Co3AlCu2 (#38) by r2SCAN -> density of states within about 0.2 eV of the Fermi level 0.630 states/eV per atom, spin polarisation near the Fermi level -51.63 %, largest spin moment on one atom 1.769 μB
Rh3PtCu4 (#10), at 8 GPa by PET-OMat-S (machine-learned potential) -> volume 12.8 Å³ per atom
C2H6Cl5TaTe (#36) by HSE06+D3 -> longest distance from Te to its first shell of neighbours 2.122 Å
PdRuSi2 (#99) by r2SCAN -> calculated band gap 0.00 eV
magnesium hexafluorostannate (MgSnF6) (#148) by GLLB-SC -> calculated band gap 9.71 eV
Ca2Al2Te5 (P-3m1), +0.8% biaxial strain in the (0001) plane by HSE03 -> calculated band gap 0.83 eV
BaLi2O2 (#141) by MACE-MPA-0 (machine-learned potential) (remark: without LO-TO splitting) -> top optical phonon 734 cm⁻¹
B2 NiMn, (001)-plane biaxial strain: +1% by LDA -> density of states within about 0.2 eV of the Fermi level 0.942 states/eV per atom, mean Fermi velocity 3.032 10⁵ m/s, spin polarisation near the Fermi level -40.11 %, largest spin moment on one atom 3.280 μB, magnetocrystalline anisotropy (positive for an easy axis) 0.032 meV/atom, magnetocrystalline anisotropy per volume (positive for an easy axis) 0.446 MJ/m³
Co3PtAl2 (#8) by PET-OMat-S (machine-learned potential) -> lowest optical phonon at the zone centre (negative if imaginary) 96.26 cm⁻¹
carbon tetrafluoride phase II, at 8 GPa by SevenNet-0+D3(BJ) (machine-learned potential) -> volume 10.0 Å³ per atom [experimental value: CF4 (C2/c) at ambient pressure: volume = 13.32 Å³/atom (diffraction)]
FeRhCo2 (#123) by PET-OMat-S (machine-learned potential) -> shear modulus (Hill average) 73.86 GPa, Young's modulus (Hill average) 184.0 GPa, elastic constant C11 171.2 GPa, elastic constant C12 105.3 GPa, elastic constant C13 91.29 GPa, elastic constant C33 167.8 GPa
cubic lead zirconate (#221) by PBEsol -> mean electron mass 0.27 electron masses
iron (Fe) (#225), under uniaxial strain of +1.5% in the [111] direction, other dimensions fixed by rMS-RPBEl -> density of states within about 0.2 eV of the Fermi level 1.233 states/eV per atom, mean Fermi velocity 2.965 10⁵ m/s, spin polarisation near the Fermi level -36.64 %
tungsten pentoxide (W2O5) (#15) by BLYP -> density of states within about 0.4 eV of the Fermi level 0.370 states/eV per atom
UCoSn5 (#123) by PBEsol -> density of states within about 0.2 eV of the Fermi level 1.505 states/eV per atom, spin polarisation near the Fermi level 47.37 %
WRu8 (I4/mmm), +3% shear strain between [001] and [110] by HSE12s -> calculated band gap 0.00 eV
RuCo2NiGe2 (#156) by r2SCAN (remark: doubtful) -> elastic constant C11 235.3 GPa, elastic constant C12 167.2 GPa, elastic constant C13 95.72 GPa, elastic constant C33 333.1 GPa, elastic constant C44 38.80 GPa, orbital moment of the most magnetic element 0.044 μB
COSe (#160) by r2SCAN+D3(BJ) -> bulk modulus 7 GPa
Na2Ge4O9 (#29) by HSE06 -> volume 12.3 Å³ per atom [experimental value: Na2Ge4O9 (P-3c1): volume = 11.96 Å³/atom (295 K, diffraction)]
Rb2LaYTe4 (#10) by SevenNet-0 (machine-learned potential) -> energy of formation -1.48 eV per atom
Ca2Zn7Al (#115) by PBEsol -> density 5.151 g/cm³, mean distance to the nearest neighbour 2.630 Å, mean distance from the Ca site to its 16 nearest neighbours 3.279 Å
Ti3PO2 (#164) by OFR2 -> volume 11.4 Å³ per atom
CrGeAl2 (#139) by vdW-DF-cx (remark: doubtful: it includes the strain energy of another functional's geometry) -> energy of formation 0.00 eV per atom
Ti2CrIr2CuGa2 (#115), P-4m2 configuration, 33% heteroatomic pairs by BEEF-vdW -> density of states within about 0.4 eV of the Fermi level 0.738 states/eV per atom
NiAuIn (#74), uniaxial strain ε = -0.8% along [010] by r2SCAN -> lattice constant a 5.548 Å, lattice constant b 6.592 Å, lattice constant c 6.007 Å, density 11.20 g/cm³, mean distance to the nearest neighbour 2.626 Å, shortest distance from Au to its first shell of neighbours 2.626 Å
SmYCo (Immm), +1% biaxial strain in the (100) plane, other dimensions held by PBEsol (remark: doubtful) -> calculated band gap 0.00 eV
Pt10AlGaAs2 (#139) by HSE06 -> calculated band gap 0.00 eV
LaTa2Sn2 (#139), constrained to the LaTa2Ge2 lattice by rMS-RPBEl -> calculated band gap 0.00 eV
GeH3BCl5NSi (#11), at 2 GPa by HSE12 -> calculated smallest direct gap 6.824 eV
Y3NbO7 (#62) by MACE-MPA-0+D3(BJ) (machine-learned potential) -> lowest optical phonon at the zone centre (negative if imaginary) 31.91 cm⁻¹
Be2HgZn2Se5 (#160) by r2SCAN -> energy of formation -0.68 eV per atom
CdPbSSe (#160) by PET-OMat-S (machine-learned potential) -> energy of formation -0.49 eV per atom